DFT results

With r2SCAN+rVV10, we obtain for BaRhO6I [P312] (5 GPa) (remark: doubtful) an electron effective mass m* of 1.20 m0. Calculations on Ag4TeSeS6 [P1] with DFT-PBEsol yield a strong-absorption edge at α = 10 × 10⁴ cm⁻¹ of 1.429 eV, a reflectivity R(λ = 589 nm) of 37.72 %, a refractive index n (λ = 589 nm) of 3.666, a k (589 nm) of 1.331, a refractive index n (λ = 193 nm) of 2.064 and a k (193 nm) of 1.743. With DFT-r2SCAN, we obtain for GeO2 [Pnma] a calculated minimum direct band gap of 3.253 eV. In experiments on GeO2 (rutile, P42/mnm), the band gap is 4.68 eV. Calculations on Fe4Ge [I4/m] (FM configuration) with DFT-HSE06 yield a N(E) within ~0.4 eV of EF of 0.392 states/eV per atom, a spin polarisation in the vicinity of the Fermi level of -44.21 % and a maximum local spin moment of 2.892 μB. With BEEF-vdW, we obtain for SrPdO3 [P6_3/mmc] (in the BaPdO3 lattice) a directionally averaged hole effective mass (harmonic mean) of 2.480 m0. With DFT-r2SCAN, we obtain for Yb3InC [Pm-3m] (-1% uniaxial strain parallel to [111]) a N(E) within ~0.2 eV of EF of 1.386 states/eV per atom, an E_strained − E_unstrained of 0.474 meV per atom and an applied uniaxial stress (σ > 0 for tension) of -0.570 GPa. Calculations on Ta2MoOs [Fm-3m] (+4.5% biaxial strain parallel to (111), zero out-of-plane strain) with revTPSS yield a N(E) within ~0.2 eV of EF of 0.263 states/eV per atom and a mean Fermi velocity ⟨vF⟩ of 4.495 10⁵ m/s. With BEEF-vdW, we obtain for Nb5Pb [Cmmm] a cell volume per atom of 19 Å3/atom. Calculations on NaNbTe2 [P-6m2] with DFT-HSE06 yield a cell volume per atom of 25 Å3/atom. Calculations on Ga2Al2B3As7 [R3m] (+1.5% biaxial strain parallel to (0001)) with DFT-HSE06 yield a calculated minimum direct band gap of 0.859 eV, an E_strained − E_unstrained of 5.046 meV per atom and a half-trace of the in-plane stress tensor (compression negative) of 2.849 GPa. Calculations on Sr6SnSiNF [F-43m] with vdW-DF3-opt1 yield a formation energy from the elements of -1.2 eV/atom. With DFT-PBEsol, we obtain for UCuP2 [I4/mmm] (+3% biaxial strain parallel to (001)) a unit-cell parameter a of 3.834 Å, a c lattice constant of 17.49 Å, a density of 9.390 g/cm³, an average distance from each atom to its closest neighbor of 2.562 Å, a shortest center-to-vertex distance in the Cu coordination polyhedron of 2.406 Å and a longest Cu bond length in the first coordination shell of 2.711 Å. Experiment gives unstrained UCuP2 (I4/mmm) a = 3.803 Å (tabulated in-plane U-U distance). Experiment gives unstrained UCuP2 (tetragonal) a density of 9.01 g/cm³. Calculations on VMnCo4Ga2 [R-3m] (+3% biaxial strain parallel to (0001)) with DFT-PBEsol yield a N(E) within ~0.4 eV of EF of 0.703 states/eV per atom, a spin polarisation in the vicinity of the Fermi level of 32.78 %, a maximum local spin moment of 2.989 μB, an E_strained − E_unstrained of 25.42 meV per atom and a half-trace of the in-plane stress tensor (compression negative) of 11.37 GPa. Calculations on alpha-KrF2 [I4/mmm] (4 GPa) with DD-r2SCANH yield a calculated VBM–CBM gap of 7.4 eV. Calculations on Zr8MnNi [C2/m] (+0.75% uniaxial strain along [010]) with DFT-PBEsol yield a cell volume per atom of 20 Å3/atom. With DFT-PBEsol, we obtain for fcc Al a cell volume per atom of 16 Å3/atom. In experiments on Al (Fm-3m), the volume is 16.60 Å³/atom (diffraction). With SCAN+rVV10, we obtain for C8H12Cl4N4O2V2 [P-1] (at 2 GPa) a maximum local spin moment of 1.003 μB. With SevenNet-0 (machine-learned potential), we obtain for VAg3 [Pm-3m] a polycrystalline shear modulus in the Voigt-Reuss-Hill approximation of 30.11 GPa, a modulus of elasticity (Hill average) of 82.63 GPa, a C11 of 132.3 GPa, a C12 of 95.10 GPa, a C44 of 41.61 GPa and a ν_VRH of 0.372. With r2SCAN+SOC, we obtain for Y4Au3Zn [P4/mmm] (-2% biaxial strain parallel to (001)) (remark: doubtful) an E_strained − E_unstrained of 7.405 meV per atom. Calculations on Ti2TaVN2 [P4mm] with DFT (LDA) yield a N(E) within ~0.2 eV of EF of 0.477 states/eV per atom. Calculations on BaZrN2 [P4/nmm] (+3% uniaxial strain along [001]) with DFT-PBEsol yield a cell volume per atom of 18 Å3/atom. With DFT-PBEsol, we obtain for Rh5Ni2 [I4/mmm] (4 GPa) a volume change of -1.456 %. With WC, we obtain for CoNi2Zn [P4/mmm] a formation energy from the elements of -0.1 eV/atom. With MACE-MPA-0+D3(BJ) (machine-learned potential), we obtain for Ga7AlTe3Se5 [P3m1] a lowest zone-centre optic mode frequency (negative when imaginary) of 15.02 1/cm.